Calculations on GeHfO4 in #65 (-1.6% uniaxial strain along [001]) with SevenNet-l3i5 (machine-learned potential) (remark: without LO-TO splitting) yield a highest zone-center phonon of 760 cm-1.
Calculations on zinc metasilicate (ZnSiO3) in #155 with rigid-ion Morse (force field) (remark: without LO-TO splitting) yield a highest zone-center phonon of 920 cm-1.
Calculations on CsPbSnBr5 in Fmmm with MACE-MPA-0 (machine-learned potential) (remark: without LO-TO splitting) yield a highest zone-center phonon of 164 cm-1.
Calculations on Sc2CdS4 in #82 (on the lattice of CdAl2S4) with PBE (remark: without LO-TO splitting) yield a highest zone-center phonon of 377 cm-1.
With PBEsol, we obtain for an ultrathin sheet of boron nitride (BN) (+0.8% biaxial strain in its plane) (remark: without LO-TO splitting) a highest zone-center phonon of 1322 cm-1.
Calculations on In2BN3 in #36 with PET-OMat-S+D3(BJ) (machine-learned potential) (remark: without LO-TO splitting) yield a highest zone-center phonon of 847 cm-1.
Calculations on PtK2C2 in #164 (+1.5% biaxial strain in the (11-20) plane) with PBEsol (remark: without LO-TO splitting) yield a highest zone-center phonon of 1759 cm-1. In the lab, unstrained PtK2C2 (P-3m1) shows a highest zone-centre phonon of 1840 cm⁻¹ (powder, Raman).
With MACE-MPA-0 (machine-learned potential), we obtain for Al4HgMgO8 in #216 (remark: without LO-TO splitting) a highest zone-center phonon of 806 cm-1.
With PET-OMat-S+D3(BJ) (machine-learned potential), we obtain for CaMg2As2 in P-3m1 (+1.6% biaxial strain in the (0001) plane) (remark: without LO-TO splitting) a highest zone-center phonon of 275 cm-1.
Calculations on MgSiTa2O8 in #3 with PBEsol (remark: without LO-TO splitting) yield a highest zone-center phonon of 855 cm-1.
With r²SCAN, we obtain for TaW in Cmmm (remark: without LO-TO splitting) a highest zone-center phonon of 196 cm-1.
Calculations on SnPb2S3 in #164 (at 2 GPa) with PBE (remark: without LO-TO splitting) yield a highest zone-center phonon of 236 cm-1.
Calculations on K8SeS3 in #221 with PET-OMat-S (machine-learned potential) (remark: without LO-TO splitting) yield a highest zone-center phonon of 166 cm-1.
Calculations on ZrHf in #187 (+1% biaxial strain in the (0001) plane) with PBEsol (remark: without LO-TO splitting) yield a highest zone-center phonon of 136 cm-1.
Calculations on an ultrathin sheet of tantalum(IV) sulfide (TaS2) (+1.2% biaxial strain in its plane) with PBE (remark: without LO-TO splitting) yield a highest zone-center phonon of 385 cm-1.
With PET-OMat-S (machine-learned potential), we obtain for titanium mononitride (TiN) (+1.5% uniaxial strain along [001]) (remark: without LO-TO splitting) a highest zone-center phonon of 493 cm-1.
Calculations on elemental silicon (Si) with PBEsol (remark: without LO-TO splitting) yield a highest zone-center phonon of 508 cm-1. In the lab, it shows a highest zone-centre phonon of 520 cm⁻¹ (Raman scattering).
With PBE, we obtain for Ag2La in #191 (remark: without LO-TO splitting) a highest zone-center phonon of 153 cm-1.
With PBE, we obtain for Be12Pt in I4/mmm (+1.5% uniaxial strain along [001]) (remark: without LO-TO splitting) a highest zone-center phonon of 819 cm-1.
With PBEsol, we obtain for 4H-ZnSe in P63mc (remark: without LO-TO splitting) a highest zone-center phonon of 235 cm-1. Experimentally, ZnSe (zincblende, F-43m) has a highest zone-centre phonon of 207 cm⁻¹ (Raman scattering).
Calculations on half-Heusler HfPtGe in F-43m with PBE (remark: without LO-TO splitting) yield a highest zone-center phonon of 177 cm-1.
With PET-OMat-S (machine-learned potential), we obtain for 4H-carborundum in #186 (+1% biaxial strain in the (0001) plane) (remark: without LO-TO splitting) a highest zone-center phonon of 889 cm-1. Experimentally, unstrained SiC (3-layer polytype, F-43m) has a highest zone-centre phonon of 795 cm⁻¹ (Raman).
With PBE+D3(BJ), we obtain for Mo4S2Se3Te3 in P3m1 (remark: without LO-TO splitting) a highest zone-center phonon of 416 cm-1.
Calculations on zinc-blende SiGe in F-43m with AM05 (remark: without LO-TO splitting) yield a highest zone-center phonon of 411 cm-1. Experiment gives Si0.5Ge0.5 (diamond-type random alloy, Fd-3m) a highest zone-centre phonon of 490 cm⁻¹ (film, 300 K, Raman scattering).